Task: estimate the GGA-PBEsol result for PbGeBi2Te5 (P1).
Answer: formation energy -0.16 eV atom⁻¹

Q: What does SCAN give for a neutral vacant Ge site (site 2 of 3) in monoclinic ordered Sn1.5Ge1.5N4 (Pm) (supercell size: 28 atoms)?
A: The M_tot per cell is 4 μB and the maximum spin magnetic moment on a single atom is 0.785 μB.

Q: What does GGA-PBEsol give for the (110) face of cubic HfCoSi (F-43m) (thickness t = 10.1 Å)?
A: The mean nearest-neighbour distance is 2.383 angstrom, the z_max − z_min of the slab's atomic positions is 8.102 angstrom and the shortest interatomic contact is 2.317 angstrom.

Q: What does MACE-MPA-0 (machine-learned potential) give for a neutral vacant Cd site (site 5 of 5) in rhombohedral ordered CdS0.6Se0.4 (R3m) (30 atoms per supercell, pure elements as reference)?
A: The formation energy is 2.89 eV.

Task: estimate the GGA-PBE result for monoclinic ZrO2.
Answer: average volume per atom 12.0 Å³/atom
When it is measured, the volume is 11.70 Å³/atom (diffraction).

Q: What does GGA-PBEsol give for the (100) face of tetragonal Sr2ZrTiO6 (I4/m) (thickness t = 8.4 Å)?
A: The IP is 6.09 eV.

Task: estimate the rev-vdW-DF2 result for a neutral vacant Si site (site 1 of 2) in orthorhombic PtPdSi2 (Pmn21) (supercell size: 32 atoms).
Answer: DOS within ~0.4 eV of EF 0.261 states/eV per atom

Q: What does GGA-PBEsol give for an isolated sheet of SbNbS4?
A: The calculated band gap is 0.00 eV.